First-principles data

[PET-OMat-S (machine-learned potential)] orthorhombic Ge1 Mo1 Si1 (Cmcm, No. 63): E_f = -0.27 eV per atom
[r2SCAN+rVV10] Cl1 Cr1 P1, two-dimensional crystal, 2L, θ = 180°, P atop P (remark: doubtful): electron affinity χ = 6.58 eV
[DFT-HSE06] ScBiSe2Te, sheet, two layers, turned 180°, Te over Sc: calculated direct band gap = 0.706 eV
[PBE+D3(BJ)] hexagonal tungsten disulfide (P63/mmc, No. 194): average high-frequency dielectric constant = 11.63, long-wavelength refractive index n∞ averaged over polarisation directions = 3.410; vs measured: refractive index 2.44 (layered, uniaxial, at 1550 nm, along c, spectroscopic ellipsometry); WS2 (3R, R3m): electronic permittivity 19 (in the basal plane, 298 K, derived from reflectance at 0.83 um)
[optB88-vdW] Ba2AgAuBi2 (P-6m2), 1 + 1 superlattice: E_f = -0.79 eV per atom
[optB86b-vdW] S1 Sn1 Te1, two-dimensional crystal, 2L, θ = 180°, Te atop S: calculated energy band gap = 0.00 eV
[r2SCAN+rVV10] trigonal S1 Se3 W2 (P3m1, No. 156): harmonic average of the effective mass of holes over crystal directions = 0.722 m_0
[DFT (LDA)] Bi2 Se1 Te2, two-dimensional crystal, bilayer, parallel stacking, Te over Te (remark: doubtful): electron affinity χ = 5.19 eV